First-principles data

We ran DFT-r2SCAN on the (101̄1) surface plane of Ba₃NiTa₂O₉ (barium nickel tantalate) (P3̄m1, no. 164) and found that its surface energy per unit area is 1.2 J m-2.

When HgCN₅H₂ (P2₁/c, no. 14) is calculated with r2SCAN+rVV10, the bulk modulus K is 30 GPa.

We ran the study of a defect (r2SCAN, against HSE06's band edges, with one trapped carrier's self-interaction removed) on the K_Cd defect in Cd₅OS₄ (I4̄m2, no. 119) and found that its defect formation energy for a midgap Fermi level, minimized over the allowed atomic chemical potentials is 2.14 eV.

We ran DFT-r2SCAN on MnCoAl₂ (P4/mmm, no. 123) and found that its bulk modulus K is 119 GPa.

We ran DFT-r2SCAN on Ba3Ga3TaSi2O14 (P321) and found that its bulk modulus K is 101 GPa.

We ran DFT-r2SCAN on Fe₄Ir₃ (C2/m, no. 12) and found that its ΔEf is -0.1 eV atom⁻¹.

When Sc₂Fe (I4/mmm, no. 139) is calculated with DFT-r2SCAN (remark: the magnetic order is undecided), the magnetization M is 0.0 μ_B/atom.

We ran DFT (LDA) on normal spinel magnesium aluminate and found that its bulk modulus K is 203 GPa. As measured, it has a bulk modulus of 193 GPa (normal spinel, literature compression study).

We ran DFT-r2SCAN on the (331) surface plane of Sc₂OsIr (Fm3̄m, no. 225) and found that its electron work function is 4.1 eV.

When Ag₂BeSiO₄ (Pca2₁, no. 29) is calculated with the study of doping limits (r2SCAN, against HSE06's band edges), the n-type pinning energy below the CBM is 0.68 eV.

When the (221) surface plane of B2 TiOs is calculated with DFT-r2SCAN, the surface energy per unit area is 3.5 J m-2.

We ran DFT-r2SCAN on the (001) surface of YZrSn (P4/nmm) and found that its E_ads(O) from r2SCAN is -1.08 eV.

We ran r2SCAN+D4 on La₄Ir₂Cl (R3̄m, no. 166) and found that its ΔEf is -1.1 eV atom⁻¹.

We ran r2SCAN+rVV10 on In3PTe2Se (Pmn21) and found that its calculated Eg is 0.8 eV.

When LuAG garnet (start: r²SCAN) is calculated with G₀W₀@r2SCAN, the lowest direct r2SCAN+G0W0 bandgap is 7.74 eV and the lowest direct bandgap relative to the fundamental bandgap (one-shot GW from r2SCAN) is 0.03 eV. In experiments on it, the band gap is 7.0 eV (garnet).

When MoIr3 (P63/mmc) is calculated with DFT-r2SCAN, the minimum site-exchange energy of two unlike atoms is 1.34 eV.

We ran r2SCAN+rVV10 on geversite (platinum diantimonide) and found that its magnetization M is 0.0 μ_B/atom.

When CuAlSeS (I2₁2₁2₁, no. 24) is calculated with DFT-r2SCAN, the cell volume per atom is 20 Å^3/atom.

When the (001) surface plane of BaCr₂O₄ (P2₁/m, no. 11) is calculated with r2SCAN+rVV10, the surface energy per unit area is 0.9 J m-2.

When TiCoB₃ (Cmcm, no. 63) is calculated with DFT-r2SCAN, the ΔEf is -0.8 eV atom⁻¹.

We ran DFT-r2SCAN on LuYO2F2 (R3m) and found that its bulk modulus K is 153 GPa.

When CaWF₆ (R3̄m, no. 166) is calculated with DFT-HSE06, the calculated minimum direct band gap is 2.11 eV, the ρ is 3.73 g/cm³ and the ΔE vs. competing phases is 8 meV/atom.

We ran r2SCAN+rVV10 on Al2GeTe (I-42d) and found that its ρ is 3.98 g/cm³, its ΔE vs. competing phases is 0 meV/atom and its E_coh per atom is 3.76 eV atom⁻¹.

When Cu₂InAlTe₄ (I4̄, no. 82) is calculated with an optimally tuned hybrid (PBE-based, with a spin-orbit correction), the calculated direct–fundamental bandgap difference (optimally tuned hybrid functional) is 0.00 eV.